DFT-PBEsol gives tetragonal NaIrSi3 [I4mm] a calculated density of 5.967 g/cm^3, a mean nearest-neighbor separation of 2.509 Å, a lattice parameter along the a axis of 4.013 Å, a c of 10.35 Å and a mean distance between the sodium site and the 17 closest atoms of 3.219 Å.

DFT-r2SCAN gives InBP2 [P-3m1] a calculated density of 4.514 g/cm^3, a mean nearest-neighbor separation of 2.363 Å, a lattice parameter along the a axis of 3.173 Å, a c of 15.83 Å and a mean distance between the indium site and the 6 closest atoms of 3.073 Å.

DFT-PBEsol gives calcite-type ScBO3 [R-3c] a calculated density of 3.468 g/cm^3, a mean nearest-neighbor separation of 1.530 Å, a lattice parameter along the a axis of 4.757 Å, a c of 15.21 Å and a mean distance between the scandium site and the 6 closest atoms of 2.118 Å. Experimentally, ScBO3 (R-3c) has a density of 3.45 g/cm³ (calcite type) and a = 4.748, c = 15.262 Å (diffraction).

DFT-PBEsol gives HfSnSe4 [P-4m2] a calculated density of 6.980 g/cm^3, a mean nearest-neighbor separation of 2.647 Å, a lattice parameter along the a axis of 4.553 Å, a c of 7.037 Å and a mean distance between the selenium site and the 2 closest atoms of 2.647 Å.

DFT-PBE gives tetragonal Ba2PTaO6 [P4/mmm] a calculated density of 6.895 g/cm^3, a mean nearest-neighbor separation of 2.175 Å, a lattice parameter along the a axis of 4.068 Å, a c of 8.479 Å and a mean distance between the phosphorus site and the 6 closest atoms of 2.108 Å.

DFT-PBEsol gives cubic MgNb3 [Pm-3m] a calculated density of 7.068 g/cm^3, a mean nearest-neighbor separation of 2.931 Å, a lattice parameter along the a axis of 4.144 Å and a shortest distance between niobium and a neighbouring atom of 2.931 Å.

DFT-r2SCAN predicts that orthorhombic ScAlN2 [Pna21] has a calculated density of 3.423 g/cm^3, a mean nearest-neighbor separation of 1.933 Å, a lattice parameter along the a axis of 5.757 Å, a lattice constant b of 6.757 Å, a c of 4.986 Å and a shortest distance between aluminum and a neighbouring atom of 1.876 Å.

DFT-PBEsol predicts that AuGaSe2 [P3m1] has a calculated density of 7.016 g/cm^3, a mean nearest-neighbor separation of 2.472 Å, a lattice parameter along the a axis of 4.183 Å, a c of 6.632 Å and a mean distance between the gallium site and the 4 closest atoms of 2.542 Å.

DFT-PBEsol gives rhombohedral NiRu [R-3m] a calculated density of 11.03 g/cm^3, a mean nearest-neighbor separation of 2.557 Å, a lattice parameter along the a axis of 2.587 Å, a c of 12.45 Å and a mean distance between the ruthenium site and the 12 closest atoms of 2.572 Å.

PBE+D3(BJ) predicts that monoclinic Ga6Se5S [Cm] has a calculated density of 4.843 g/cm^3, a mean nearest-neighbor separation of 2.443 Å, a lattice parameter along the a axis of 15.98 Å, a lattice constant b of 3.756 Å, a c of 11.74 Å and a conventional unit cell angle β of 124.7 deg.

DFT-PBEsol gives orthorhombic PdNiSn2 [Pmn21] a calculated density of 9.441 g/cm^3, a mean nearest-neighbor separation of 2.587 Å, a lattice parameter along the a axis of 3.873 Å, a lattice constant b of 6.008 Å, a c of 6.085 Å and a mean distance between the tin site and the 8 closest atoms of 2.807 Å.

DFT-PBEsol predicts that HfSn [Pnma] has a calculated density of 11.32 g/cm^3, a mean nearest-neighbor separation of 2.848 Å, a lattice parameter along the a axis of 7.159 Å, a lattice constant b of 4.346 Å, a c of 5.604 Å and a mean distance between the tin site and the 9 closest atoms of 2.965 Å.

rev-vdW-DF2 gives hexagonal WMoSe4 [P-6m2] a calculated density of 8.020 g/cm^3, a mean nearest-neighbor separation of 2.543 Å, a lattice parameter along the a axis of 3.302 Å, a c of 13.06 Å and a mean distance between the selenium site and the 3 closest atoms of 2.543 Å.

DFT-PBE gives tetragonal RuRhNiAl3 [P4mm] a calculated density of 7.265 g/cm^3, a mean nearest-neighbor separation of 2.551 Å, a lattice parameter along the a axis of 3.002 Å, a c of 8.713 Å and a mean distance between the rhodium site and the 14 closest atoms of 2.766 Å.

DFT (LDA) predicts that rhombohedral CsBiF6 [R-3] has a calculated density of 5.739 g/cm^3, a mean nearest-neighbor separation of 2.126 Å, a lattice parameter along the a axis of 7.649 Å, a c of 7.810 Å and a mean distance between the bismuth site and the 6 closest atoms of 2.009 Å. In the lab, it shows a = 7.93, c = 8.274 Å (diffraction).

DFT-PBEsol predicts that SnSi2O6 [C2] has a calculated density of 3.532 g/cm^3, a mean nearest-neighbor separation of 1.662 Å, a lattice parameter along the a axis of 9.200 Å, a lattice constant b of 4.869 Å, a c of 5.686 Å and a conventional unit cell angle β of 90.71 deg.